Calculated properties

| compound | symmetry | case | lab value | functional | remark | result |
|---|---|---|---|---|---|---|
| SrCuCrF6 | P-31c | - | - | PBE+U | - | net magnetization 0.3 μB per atom |
| HfMo₅N₆ | P6̄m2 | - | - | DFT (PBE) | - | enthalpy of formation -0.6 eV per atom |
| Pd₆MoSi₆ | P6/mmm | - | - | PET-OMat-S (machine-learned potential) | without LO-TO splitting | ω_max(Γ) 446 cm⁻¹ |
| Zr₅C₂As₃ | R3̄m | - | - | MACE-MPA-0 (machine-learned potential) | - | enthalpy of formation -0.9 eV per atom |
| Al4AsPSb2 | Pm | at 4.5 GPa | - | DFT (PBE) | - | cell volume per atom 24 Å3/atom |
| CsI | Fm-3m | +3% biaxial strain in the (001) plane | - | PBE+D3(BJ) | - | strain energy per atom 7.902 meV per atom; mean biaxial stress (tension positive) 0.666 GPa |
| ReNi₂Zn | Pmmm | - | - | PET-OMat-S (machine-learned potential) | without LO-TO splitting | ω_max(Γ) 254 cm⁻¹ |
| ordered Zr₀.₅Hf₀.₅Si | P2₁/m | with the lattice vectors of ZrTiSi₂ | - | BLYP | - | density of states N(E) averaged over approximately EF ± 0.2 eV 0.229 states/eV per atom |
| MgCd3Cu2O6 | P3m1 | +1.6% biaxial strain in the (0001) plane | - | DFT (PBEsol) | - | calculated band gap 0.0 eV |
| Hf3Ru2 | P63/m | - | - | PET-MAD-S 1.6 (machine-learned potential) | without LO-TO splitting | ω_max(Γ) 353 cm⁻¹ |
| ordered KTa₀.₅Nb₀.₅O₃ | P4/mmm | at a pressure of 10 GPa | - | DFT (PBE) | - | cell volume per atom 12 Å3/atom |
| CuCoNi₂Al₄ | Pmmm | +2% [010] uniaxial strain, lateral dimensions fixed | - | DFT (PBEsol) | - | average nearest-neighbour interatomic distance 2.490 Å; minimum distance from Cu to its nearest neighbors 2.541 Å; first-shell Cu bond distance (max.) 2.541 Å |
| SrAl₂NbO₆ | I4̄2m | - | - | LAK | - | density of states N(E) averaged over approximately EF ± 0.2 eV 0.356 states/eV per atom |
| c-Si | - | - | bulk modulus = 97.6 GPa (diamond cubic, single crystal, 300 K, picosecond acoustics phonon imaging in DAC) | DFT (r2SCAN) | - | bulk modulus K 97 GPa |
| NbSSe | P63mc | - | - | PBE+D3(BJ) | - | ρ 5.613 g/cm^3; average nearest-neighbour interatomic distance 2.508 Å; lattice parameter a 3.364 Å; unit cell dimension c 12.31 Å; average distance from the Nb site to its 6 nearest neighbors 2.532 Å |
| Sc₂TlBi₃ | P6̄m2 | - | - | r2SCAN+rVV10 | - | cell volume per atom 30 Å3/atom |
| SrZrO3 | P4mm | - | - | WC | - | calculated band gap 3.4 eV |
| TiAuPdSn | F-43m | at 15 GPa | - | rev-vdW-DF2 | - | density of states N(E) averaged over approximately EF ± 0.2 eV 0.552 states/eV per atom |
| Li₃Mn₃SbO₈ | C2/m | +3.6% (001) biaxial strain | - | LAK | - | net magnetization 0.2 μB per atom |
| SnSi₂ | P3m1 | - | - | DFT (PBEsol) | - | bulk modulus K 69 GPa |
| BaTlSiH | P3m1 | - | - | PET-OMat-S (machine-learned potential) | - | enthalpy of formation -0.2 eV per atom |
| Mo₃NbO₈ | P2/m | - | - | DFT (r2SCAN) | - | enthalpy of formation -2.2 eV per atom |
| Pb2TiSnO6 | Pmm2 | +0.5% biaxial strain in the (001) plane | - | B3LYP | - | calculated band gap 3.5 eV |
| HfSiO₄ | Fmmm | -1.6% axial strain in the [010] direction | - | DFT (r2SCAN) | - | CBM effective mass 0.75 mₑ |